Computed values

crystal & symmetry & case & functional & remark & result & lab value \\
\hline
monoclinic ScYAl$_{2}$N$_{4}$ & P2/m & - & TM & doubtful & electron effective mass m* 0.35 m0 & - \\
HfMo5Ga2 & P-4m2 & on the lattice of HfCr5Ga2 & PET-OMat-S (machine-learned potential) & - & lowest zone-centre optic mode frequency (negative when imaginary) 148.2 cm⁻¹ & - \\
tetragonal BaIn$_{2}$Se$_{4}$ & I422 & - & r2SCAN+SOC & - & hole effective mass (harmonic mean over directions) 0.700 m0 & - \\
monoclinic Ca$_{4}$Sn$_{3}$As$_{5}$ & Cm & - & GGA-PBEsol & - & formation enthalpy -0.6 eV/atom & - \\
rhombohedral InGaCdO$_{4}$ & R3m & cell parameters taken from InGaZnO$_{4}$ & HSE & - & calculated electronic band gap 2.7 eV & - \\
cubic LaCu$_{4}$Pd & F$\bar{4}$3m & - & revTPSS & - & V/N 15 A^3/atom & - \\
orthorhombic MgAlAsO & Pca2$_{1}$ & - & optPBE-vdW & - & V/N 17 A^3/atom & - \\
tetragonal NbRh & P4/mmm & sheared by +3.6% between the [100] and [001] axes & HSE & - & calculated electronic band gap 0.0 eV & unstrained NbRh (L1_0, P4/mmm): band gap 0 eV (a metal, no gap) \\
monoclinic ordered In$_{0.5}$Ga$_{0.25}$Al$_{0.25}$As$_{0.75}$P$_{0.25}$ & Cm & (001)-plane biaxial strain: +1% & MACE-MPA-0+D3(BJ) (machine-learned potential) & - & lowest zone-centre optic mode frequency (negative when imaginary) 53.04 cm⁻¹ & - \\
orthorhombic HfV$_{2}$C$_{2}$ & Immm & - & GGA-PBEsol & - & θ$_{D}$^el 607.7 K & - \\
La3YO & Pm-3m & at 0.5 GPa & GGA-PBEsol & without LO-TO splitting & maximum zone-center phonon frequency (no LO-TO splitting) 298 cm⁻¹ & - \\
orthorhombic CsLuInF$_{7}$ & Amm2 & - & GGA-PBEsol & - & calculated minimum direct energy gap 4.427 eV & - \\
cristobalite-type AlPO4 & I-4 & +0.75% uniaxial strain along [100] & GAM & - & V/N 16 A^3/atom & unstrained AlPO4 (P3121): volume 12.89 Å³/atom (diffraction) \\
trigonal Ca$_{3}$Cd$_{2}$Cu$_{2}$As$_{4}$ & P$\bar{3}$m1 & (11$\bar{2}$0)-plane biaxial strain: -2.25% & GGA-PBEsol & - & V/N 20 A^3/atom & - \\
trigonal SrSc$_{2}$TiO$_{6}$ & P$\bar{3}$m1 & - & GGA-PBEsol & - & lowest zone-centre optic mode frequency (negative when imaginary) -220.8 cm⁻¹; mean electronic dielectric constant ε$_{∞}$ 5.559; direction-averaged n(0) 2.358 & - \\
orthorhombic HfO$_{2}$ & Pca2$_{1}$ & under an applied pressure of 10 GPa & r²SCAN & without LO-TO splitting & maximum zone-center phonon frequency (no LO-TO splitting) 784 cm⁻¹ & HfO2 (monoclinic, P21/c) at ambient pressure: highest zone-centre phonon 774 cm⁻¹ (highest Raman-active mode, Raman spectroscopy) \\
SrCa2LaNi & P4/mmm & -1.5% biaxial strain in the (100) plane & MS1 & - & V/N 36 A^3/atom & - \\
trigonal B$_{3}$AlAsSb$_{3}$ & P3m1 & - & PET-OMAD-S (machine-learned potential) & - & elastic stiffness constant C$_{44}$ 43.62 GPa; Hill-averaged Poisson ratio 0.275; Vickers hardness (empirical model) 6.893 GPa; longitudinal wave velocity of the polycrystalline aggregate 5.181 km/s; shear sound speed (polycrystalline) 2.886 km/s; θ$_{D}$^el 359.0 K & - \\
cubic Ni$_{3}$In & Pm$\bar{3}$m & +1.2% uniaxial strain parallel to [001] & HSE & - & N(E) within ~0.2 eV of E$_{F}$ 0.324 states/eV per atom; spin polarization near the Fermi level -4.24 %; maximum local spin moment 0.585 μ_B; ΔE vs. the undeformed cell 0.574 meV per atom; uniaxial normal stress (compression negative) 1.150 GPa & - \\
rhombohedral CsAgBr$_{2}$ & R$\bar{3}$m & - & DD-RSH-CAM & - & calculated minimum direct energy gap 5.283 eV & - \\
D03-ordered Fe$_{3}$Al & - & (001)-plane biaxial strain: +2% & GGA-PBEsol & without LO-TO splitting & maximum zone-center phonon frequency (no LO-TO splitting) 362 cm⁻¹ & - \\
trigonal CdSnF$_{6}$ & P312 & - & r²SCAN & - & formation enthalpy -2.6 eV/atom & - \\
trigonal Sc$_{3}$HfSn$_{2}$C$_{2}$ & P3m1 & - & r²SCAN & - & cell length a 3.363 Å; lattice constant c 14.68 Å; density ρ 6.639 g/cm^3; average nearest-neighbour interatomic distance 2.490 Å & - \\
orthorhombic HfNiPtPd & Pmmm & - & r²SCAN & - & resistivity ρ at 300 K 11 uOhm cm & - \\